Calculated properties

Task: estimate the MACE-MPA-0 (machine-learned potential) result for UAsS (P4/nmm).
Answer: bulk modulus 95 GPa
Measurements on it find a bulk modulus of 105 GPa (high-pressure energy-dispersive X-ray diffraction).

Task: estimate the MACE-MPA-0 (machine-learned potential) result for tetragonal Ca3LaPd4 (P4/mmm).
Answer: bulk modulus 56 GPa

Task: estimate the r²SCAN result for hexagonal SrAgAl (P-62m).
Answer: bulk modulus 44 GPa

Task: estimate the MACE-MPA-0 (machine-learned potential) result for orthorhombic Ag2SiSe2S (Cmc2_1).
Answer: bulk modulus 38 GPa

Q: What does r²SCAN give for tetragonal CsFe2As2 (I4/mmm) (remark: doubtful)?
A: The bulk modulus is 50 GPa.

Q: What does PET-MAD-S 1.6 (machine-learned potential) give for tetragonal Cu2SrSnSe4 (I-42m)?
A: The bulk modulus is 34 GPa.

Task: estimate the MACE-MPA-0 (machine-learned potential) result for tetragonal TiCr2Pd9 (P4/mmm).
Answer: bulk modulus 159 GPa

Task: estimate the MEAM (force field) result for tetragonal calcium (I4/mmm) (remark: doubtful).
Answer: bulk modulus 18 GPa
In the lab, Ca (Fm-3m) shows a bulk modulus of 17.6 GPa.

Q: What does DFT-LDA give for cubic CsBaP (F-43m)?
A: The bulk modulus is 25 GPa.

Q: What does EAM (force field) give for orthorhombic Pt3AgCu2Al2 (Pmmm) (remark: doubtful: it relaxed to a cell whose proportions differ from the given one's by over 8%)?
A: The bulk modulus is 178 GPa.

Q: What does GGA-PBEsol give for trigonal CaLaNi2Pb2 (P-3m1)?
A: The bulk modulus is 67 GPa.

Q: What does rigid-ion Morse (force field) give for BaCa5ZrO8 (Immm)?
A: The bulk modulus is 90 GPa.

Task: estimate the SevenNet-l3i5 (machine-learned potential) result for tetragonal Y2PtZn (P4/mmm) (cell parameters taken from Y2NiZn).
Answer: bulk modulus 101 GPa

Q: What does DFT-LDA give for tetragonal Ti2ZrCo3 (P4/mmm)?
A: The bulk modulus is 197 GPa.

Task: estimate the PET-OMAD-S (machine-learned potential) result for orthorhombic Au2Cu3 (Fdd2).
Answer: bulk modulus 155 GPa

Task: estimate the PET-OMat-S (machine-learned potential) result for In2Au4SbBi (Fmmm) (remark: doubtful: it relaxed to a cell whose proportions differ from the given one's by over 8%).
Answer: bulk modulus 60 GPa